Calculations on CaAg4Ga2 (P4_2/mnm, no. 136) with DFT-r2SCAN yield a ΔEf of -0.2 eV atom⁻¹.

Calculations on HfZnAl2 (P4/mmm, no. 123) with r2SCAN+rVV10 yield a ΔEf of -0.4 eV atom⁻¹.

With DFT-r2SCAN, we obtain for ScCoNiSi3 (I4/mmm, no. 139) a ΔEf of -0.6 eV atom⁻¹.

Calculations on Cs2SnAs2 (Ibam) with r2SCANh yield a ΔEf of -0.6 eV atom⁻¹.

With HSE06+D3, we obtain for Ge3Sb2O9 (P6_3/m, no. 176) a ΔEf of -1.6 eV atom⁻¹.

With r2SCAN+rVV10, we obtain for Mg4Te3S (R3m, no. 160) a ΔEf of -1.1 eV atom⁻¹.

Calculations on stannite-type Cu2MgSnSe4 with DFT-r2SCAN yield a ΔEf of -0.6 eV atom⁻¹.

Calculations on HfSnO4 (Cmmm) with HSEsol yield a ΔEf of -2.7 eV atom⁻¹.

Calculations on Sc4SiSe3 (I4/mmm, no. 139) with DFT-r2SCAN yield a ΔEf of -1.6 eV atom⁻¹.

Calculations on K3NdSb2O6 (P-3, no. 147) with DFT-r2SCAN yield a ΔEf of -2.1 eV atom⁻¹.

Calculations on Mo2SbAs3O12 (Pm, no. 6) with DFT-r2SCAN yield a ΔEf of -1.6 eV atom⁻¹.

With DFT-r2SCAN, we obtain for Ba3MgSi8 (R32, no. 155) a ΔEf of -0.3 eV atom⁻¹.

Calculations on Cu2TcBr6 (P2_1/c, no. 14) with DFT-r2SCAN yield a ΔEf of -0.5 eV atom⁻¹.

With DFT-r2SCAN, we obtain for δ-NiIn (Pm-3m) a ΔEf of -0.1 eV atom⁻¹. Experimentally, NiIn (P6/mmm) has a formation enthalpy of -47.3 kJ/mol (at 298 K).

Calculations on Y4Te7 (P-42m) with DFT-r2SCAN yield a ΔEf of -1.5 eV atom⁻¹.

Calculations on cubic spinel ZnIn2O4 with DFT-HSE06 yield a ΔEf of -1.6 eV atom⁻¹.

With DFT-r2SCAN, we obtain for Zn2SiS4 (I-4) a ΔEf of -0.9 eV atom⁻¹.

Calculations on InGaSeS2 (Cmc2_1, no. 36) with r2SCAN+rVV10 yield a ΔEf of -0.8 eV atom⁻¹.

Calculations on Ba2La3NdCu2O10 (Amm2, no. 38) with r2SCAN+rVV10 yield a ΔEf of -2.9 eV atom⁻¹.

With r2SCAN+rVV10, we obtain for Ca3CdO4 (Pmmn, no. 59) a ΔEf of -2.7 eV atom⁻¹.

Calculations on MgAuO2 (Cmmm, no. 65) with DFT-r2SCAN yield a ΔEf of -1.5 eV atom⁻¹.

Calculations on InAl2N3 (Cmc2_1, no. 36) with HSE06+D3 yield a ΔEf of -1.1 eV atom⁻¹.

Calculations on ScPO4 (C222_1, no. 20) with DFT-r2SCAN yield a ΔEf of -3.0 eV atom⁻¹.

Calculations on Sc2TiN3 (I4/mmm, no. 139) with DFT-r2SCAN yield a ΔEf of -2.1 eV atom⁻¹.

With DFT-r2SCAN, we obtain for RbSn3 (P63/mmc) a ΔEf of -0.1 eV atom⁻¹.

With optB86b-vdW, we obtain for orthorhombic GeS a ΔEf of -0.3 eV atom⁻¹. Experimentally, it has a formation enthalpy of -69 kJ/mol (orthorhombic).

Calculations on BaCuScTe3 (Cmcm, no. 63) with r2SCAN+rVV10 yield a ΔEf of -1.4 eV atom⁻¹.

Calculations on Pr2Pt2In (P4/mbm, no. 127) with DFT-r2SCAN yield a ΔEf of -1.1 eV atom⁻¹.

Calculations on C49 HfGe2 with DFT-r2SCAN yield a ΔEf of -0.5 eV atom⁻¹.

Calculations on scheelite HfGeO4 with DFT-PBEsol yield a ΔEf of -2.7 eV atom⁻¹.

With DFT-r2SCAN, we obtain for ZrTiN (Cmmm, no. 65) a ΔEf of -1.4 eV atom⁻¹.

With DFT-PBEsol, we obtain for half-Heusler MgAuSn (F-43m) a ΔEf of -0.5 eV atom⁻¹.